Computed values

Calculations on C3 Ge5 in P3m1 with PET-OMAD-S (machine-learned potential) yield a V/N of 14.7 Å³ per atom.
With PBE, we obtain for H1 Ni2 in R-3m (FM ordering) a V/N of 7.9 Å³ per atom.
With PBE, we obtain for TiMoN2 in P-6m2 a V/N of 9.9 Å³ per atom.
Calculations on Heusler FeCo2In in Fm-3m (under uniaxial strain of -1% in the [111] direction) with PET-OMat-S (machine-learned potential) yield a V/N of 13.3 Å³ per atom. In experiments on unstrained FeCo2In (Fm-3m), the volume is 11.67 Å³/atom (diffraction).
Calculations on germania (GeO2) in I4_1/amd with PBE yield a V/N of 10.9 Å³ per atom. In experiments on GeO2 (P42/mnm), the volume is 9.23 Å³/atom (diffraction).
With PBE, we obtain for Si8 Ta1 W3 in C2/m (under uniaxial strain of +1% in the [100] direction) a V/N of 14.1 Å³ per atom.
Calculations on Fe2CoNi2 in R-3m (-0.75% biaxial strain in the (0001) plane) with PBEsol yield a V/N of 10.6 Å³ per atom.
Calculations on As1 Br4 Li1 in R-3m with vdW-DF-C09 yield a V/N of 24.2 Å³ per atom.